First-principles data

AlGaSnBi₂ (P4₂/mmc) by HSE (remark: doubtful: it includes the strain energy of another functional's geometry) → formation energy 0.19 eV/atom
ZrSiTe, ultrathin sheet, uniaxial ε = +3% along the shortest lattice translation by HSE03 → theoretical band gap 0.00 eV
Na₃BrI₂ (Cc), P1 ordering, 56% unlike pairs by HSE → theoretical band gap 4.76 eV
NaTaF₃ (Imma), at the lattice parameters of NaVF₃ by r²SCAN (remark: doubtful: a missing or small moment may come from starting with too little spin, or none) → theoretical band gap 0.00 eV
Hg3Zn5S7Se (P3m1) by GGA-PBEsol (remark: without LO-TO splitting) → highest zone-center phonon 332 cm-1
B2 SrO, at p = 15 GPa by GGA-PBEsol → hole mass (harmonic mean over directions) 0.738 m_e
Mg₇Li (P6̄m2) by r²SCAN → theoretical band gap 0.00 eV
Ni₄InSn₂Sb (I4/mmm) by HISS (remark: doubtful: the k-mesh, or the interpolation on it, may be too coarse) → density of states within about 0.2 eV of the Fermi level 0.446 states/eV per atom
Ag₃Pd₃Sn₂ (R3m), +6.75% [0001]/[11̄00] shear strain by LAK → density of states within about 0.2 eV of the Fermi level 0.328 states/eV per atom, energy relative to the unstrained cell 3.406 meV/atom, shear stress 1.099 GPa
LaInBi₂ (P6/mmm) by BEEF-vdW → theoretical band gap 0.00 eV
WMoNi2 (P4/mmm), on the lattice of WMoRu2 by r²SCAN → elastic constant C13 107.0 GPa, elastic constant C33 210.1 GPa, elastic constant C44 102.2 GPa, Poisson's ratio (Hill average) 0.296, longitudinal speed of sound in a polycrystal 4.637 km/s, transverse speed of sound in a polycrystal 2.497 km/s
V2CrRh5 (Amm2), Amm2 order with 100% unlike pairs by r2SCAN+rVV10 (remark: not the ground state) → volume 13.3 Å³/atom
MgGaSbS (R3m) by PET-OMat-S (machine-learned potential) → volume 26.9 Å³/atom
CdPbMg₂O₄ (Pmm2) by rev-vdW-DF2 → electron effective mass 0.51 m_e
Fe3CuPtNi7 (Pmmm) by SevenNet-0 (machine-learned potential) → shear modulus (Hill average) 52.57 GPa, Young's modulus (Hill average) 142.7 GPa, Poisson's ratio (Hill average) 0.357, longitudinal speed of sound in a polycrystal 4.854 km/s, transverse speed of sound in a polycrystal 2.291 km/s, elastic Debye temperature 339.4 K
NbRh₅ (Cmmm) by MACE-MPA-0 (machine-learned potential) → formation energy -0.32 eV/atom
SbGaO₃ (Cm) by MACE-MPA-0 (machine-learned potential) (remark: without LO-TO splitting) → highest zone-center phonon 614 cm-1
Sn₂Ge₅Te₇ (R3̄m) by PET-OMAD-S (machine-learned potential) → formation energy -0.15 eV/atom
La₆In₂GaGe (F222) by r2SCAN+SOC → density of states within about 0.2 eV of the Fermi level 0.662 states/eV per atom
MgCN2 (R-3m) by GGA-PBEsol → electron effective mass 0.94 m_e
MgCl₂, ultrathin sheet, biaxial in-plane strain ε = +1% by r²SCAN (remark: doubtful) → hole mass (harmonic mean over directions) 1.036 m_e
Bi3SbS3 (P21/m), +1% biaxial strain in the (100) plane by PET-MAD-S 1.6 (machine-learned potential) → volume 31.3 Å³/atom
COS (R3m), at p = 2 GPa by GW (G0W0 from r2SCAN) → theoretical smallest direct gap 8.301 eV
Nb₃Ir (Pm3̄n), +1.2% (111) biaxial strain by r²SCAN → volume 17.2 Å³/atom [expt.: unstrained Nb3Ir (Pm-3n): volume 16.89 Å³/atom (diffraction)]
MgMn₂PbO₆ (R3) by r²SCAN → magnetic moment 0.60 μB/atom
Na₂ScSbS₄ (P2/m) by GGA-PBEsol → electron effective mass 0.83 m_e
La₂Sc₃GaN₆ (Pm), at the lattice parameters of Y₂Sc₃GaN₆ by HSE → mean distance to the nearest neighbour 2.217 Å, mean distance from the La site to its 6 nearest neighbours 2.451 Å
VSi (P2₁3) by PET-OMat-S (machine-learned potential) → longitudinal speed of sound in a polycrystal 7.146 km/s, transverse speed of sound in a polycrystal 3.555 km/s, elastic Debye temperature 500.0 K
CoCuIn (I4mm) by MACE-MPA-0 (machine-learned potential) → volume 14.3 Å³/atom
Si₄Ge₃Sn (Pmm2), +1.5% (010) biaxial strain by GW (G0W0 from PBE) → theoretical band gap 0.78 eV
Ti₃WCu₃ (R3m) by EAM (force field) → lowest optical phonon at the zone centre (negative if imaginary) 38.27 cm⁻¹
SnPt₂S₂Se₄ (P3m1) by HSE06+D3(BJ) → theoretical band gap 0.00 eV